Simulation summary

| Compound | Symmetry | System | Method | Remark | Result | expt. |
|---|---|---|---|---|---|---|
| Cd3Se2Te | No. 36 | +2% (010) biaxial strain | HSE06@PBE | - | calculated band gap 1.03 eV | - |
| Hf2Ta3Nb2C7 | No. 107 | - | PBEsol | - | density of states within about 0.4 eV of the Fermi level 0.296 states/eV per atom | - |
| MnFeNi2 | Pmmm | +1% biaxial strain in the (100) plane | PBE | - | net magnetic moment 1.88 μB per atom | - |
| lanthanum sesquicarbide | No. 220 | -0.8% (001) biaxial strain | PBE | - | density of states within about 0.4 eV of the Fermi level 0.667 states/eV per atom; energy relative to the unstrained cell 1.328 meV/atom; mean in-plane stress, positive in tension -1.543 GPa | - |
| BiSb | P63/mmc | - | WC | doubtful | density of states within about 0.2 eV of the Fermi level 0.445 states/eV per atom | - |
| InSbPAs | Pmm2 | -1.5% biaxial strain in the (010) plane | PBE | - | calculated band gap 0.00 eV | - |
| Sr2VGaO5 | Ima2 | - | r2SCAN | - | net magnetic moment 0.00 μB per atom | - |
| tantalum phosphide | No. 194 | P = 7.5 GPa | PBE | - | density of states within about 0.2 eV of the Fermi level 0.333 states/eV per atom; mean Fermi velocity 3.909 10⁵ m/s | - |
| tr6-calcium disilicide | - | - | PBE+D3(BJ) | - | density of states at the Fermi level 0.180 states/eV per atom | - |
| NaLaVO4 | No. 107 | FM state | LDA | - | net magnetic moment 0.10 μB per atom | - |
| Ga5As4Sb | No. 44 | +1.5% (010) biaxial strain | PBEsol | - | volume 24.3 Å³ per atom | - |
| eta carbide (Fe2C) | - | FM state | PBEsol | - | net magnetic moment 0.99 μB per atom | Fe2C (ε): saturation moment per atom = 1.15 μB |
| CuAu-ordered GaAlN2 | P-4m2 | +2% biaxial strain in the (001) plane, other dimensions held | PBE | - | energy relative to the unstrained cell 10.73 meV/atom; mean in-plane stress, positive in tension 7.532 GPa | - |
| Fe3Ni2 | No. 12 | -2.25% [001] uniaxial strain | SevenNet-0 (machine-learned potential) | - | volume 11.2 Å³ per atom | - |
| ZnNiB | No. 31 | - | PBE | - | formation energy 0.03 eV per atom | - |
| rhombohedral germanium monotelluride | - | P = 1.5 GPa | PBEsol | - | lattice constant a 4.131 Å; lattice constant c 10.32 Å; density 6.539 g/cm³; mean distance to the nearest neighbour 2.820 Å; shortest distance from Te to its first shell of neighbours 2.820 Å; longest distance from Te to its first shell of neighbours 3.072 Å | GeTe (R3m) at ambient pressure: density = 6.19 g/cm³ (298 K); GeTe (rhombohedral, R3m) at ambient pressure: a = 4.164, c = 10.69 Å (298 K, hexagonal axes) |
| AlB3N2As2 | No. 25 | P = 4 GPa | PBEsol+SOC | - | mean electron effective mass 0.42 electron masses | - |
| InAlAsP | No. 31 | - | PET-OMat-S (machine-learned potential) | - | lowest optical phonon at the zone centre (negative if imaginary) 63.99 cm⁻¹ | - |
| Pt3Cd3Sn2 | No. 6 | +2% [001] uniaxial strain | PBE | - | volume 20.9 Å³ per atom | - |
| ReZn | Pm-3m | - | PET-OMat-S (machine-learned potential) | - | volume 14.1 Å³ per atom | - |
| GeSiO4 | C2 | -1.5% uniaxial strain along [001] | PBEsol | - | longest distance from Si to its first shell of neighbours 1.628 Å | - |
| SnWO5 | No. 107 | P = 10 GPa | PBE | - | volume 17.4 Å³ per atom | - |
| In2PAs | No. 160 | - | HSE06 | - | calculated band gap 0.58 eV | - |
| lanthanum lutetium oxide | No. 156 | -2.4% (0001) biaxial strain | LDA | - | calculated band gap 4.01 eV | LaLuO3 (Pnma): optical gap = 5.6 eV (at an unstated temperature, on a single crystal) |
| TiYAl2O6 | P-3m1 | - | PW91 | doubtful: the average over energy may be far from the value at the Fermi level itself, and can even change the other way | density of states within about 0.2 eV of the Fermi level 0.269 states/eV per atom | - |
| Na2FeO4 | Cmcm | spins alternating (001) planes | LDA+U | - | largest spin moment on one atom 1.323 μB | - |
| Ag6AsPO8 | No. 195 | P = 16 GPa | PBEsol | doubtful | density of states within about 0.4 eV of the Fermi level 0.076 states/eV per atom | - |
| PdNi3 | No. 123 | -1.2% [110] uniaxial strain | AM05 | - | density of states within about 0.2 eV of the Fermi level 1.813 states/eV per atom; spin polarisation near the Fermi level -78.45 %; largest spin moment on one atom 0.707 μB | - |
| W2Mo2S5Se3 | P3m1 | +1.5% biaxial strain in the (0001) plane | PBE+D3(BJ) | - | strain normal to the (0001) plane -0.512 % | - |
| Cd5SeTe4 | No. 139 | - | r2SCAN | - | density of states within about 0.2 eV of the Fermi level 0.292 states/eV per atom | - |
| HZO | No. 115 | +1.2% [001]/[110] shear strain | PBEsol | - | lowest optical phonon at the zone centre (negative if imaginary) 98.67 cm⁻¹; mean electronic relative permittivity 5.364 | - |
| CsKMnF4 | No. 123 | - | PBE+U | - | formation energy -2.99 eV per atom | - |